DFT results

Q: What does HSE06 give for Ag2 Ba2 In1 S2 Se4 Y1 [C2/m, No. 12] (uniaxial strain ∥ [100]: +0.75%)?
A: The calculated band gap is 1.40 eV.

Task: estimate the HSE06 result for IrO2 [P42/mnm] (+6.75% shear strain between [110] and [001]).
Answer: calculated band gap 0.00 eV
Measurements on unstrained IrO2 (rutile, P42/mnm) find a band gap of 0 eV (metallic, no gap).

Q: What does BLYP give for Cu3 S4 Sb1 [P-43m, No. 215] (atomic ordering with P-42m symmetry) (remark: doubtful: a label or description may not fit the structure that was computed)?
A: The density of states within about 0.4 eV of the Fermi level is 0.328 states/eV per atom.

Task: estimate the GGA-PBEsol result for wolframite-type NiMoO4 [P2/c, No. 13].
Answer: onset of strong absorption (10 per μm) 1.414 eV, reflectance at 589 nm 38.85 %, refractive index at 589 nm 3.802, extinction coefficient at 589 nm 1.345, refractive index at 193 nm 1.611 and extinction coefficient at 193 nm 1.339

Q: What does LDA give for CaSn2S3 [P-3m1] (at 3 GPa)?
A: The calculated smallest direct gap is 0.295 eV.

Task: estimate the MACE-MPA-0 (machine-learned potential) result for Al3 Ir2 Ru4 Ti3 [P-3m1, No. 164] (remark: without LO-TO splitting).
Answer: highest zone-center phonon 325 cm-1

Task: estimate the PET-OMAD-S (machine-learned potential) result for ordered Rb1.5K0.5BePb [Pm, No. 6].
Answer: shear modulus (Hill average) 6.33 GPa, Young's modulus (Hill average) 16.43 GPa, Poisson's ratio (Hill average) 0.298, longitudinal speed of sound in a polycrystal 2.281 km/s, transverse speed of sound in a polycrystal 1.223 km/s and elastic Debye temperature 123.5 K

Task: estimate the N12 result for Ge3 Mn1 Te4 [R-3m, No. 166].
Answer: magnetic moment 0.58 μB/atom

Q: What does rVV10 give for C18H10Se2 [P21/c]?
A: The hole mass (harmonic mean over directions) is 1.124 m_e, the shear modulus (Hill average) is 4.87 GPa, the Young's modulus (Hill average) is 13.14 GPa and the Poisson's ratio (Hill average) is 0.351.

Task: estimate the PET-OMat-S (machine-learned potential) result for Nb6CoPt [Pm-3].
Answer: volume 17.1 Å³/atom

Q: What does HSE06 give for Cu2 Rh3 [R-3m, No. 166]?
A: The calculated band gap is 0.00 eV.

Q: What does GGA-PBEsol give for ordered Ta0.5Nb0.5Co2 [P6_3mc, No. 186] (↑↓↑↓ spin stacking of (11-20) planes)?
A: The calculated band gap is 0.00 eV.

Q: What does r²SCAN give for wurtzite-derived Zn2PN3 (+1% equibiaxial strain in (001))?
A: The calculated band gap is 3.10 eV.
Measurements on unstrained Zn2PN3 (Cmc21) find a band gap of 3.7 eV (powder, diffuse reflectance).

Task: estimate the WC result for O6 Pd1 Sb2 Sr1 [R3, No. 146].
Answer: calculated band gap 0.62 eV

Q: What does optB86b-vdW+SOC give for MgFeIrSn [F-43m]?
A: The density of states within about 0.2 eV of the Fermi level is 0.979 states/eV per atom, the largest spin moment on one atom is 0.267 μB and the largest orbital moment on one atom, in size is 0.015 μB.

Task: estimate the GGA-PBEsol result for Pd6NiAu [P4/mmm] (spins ferromagnetic).
Answer: calculated band gap 0.00 eV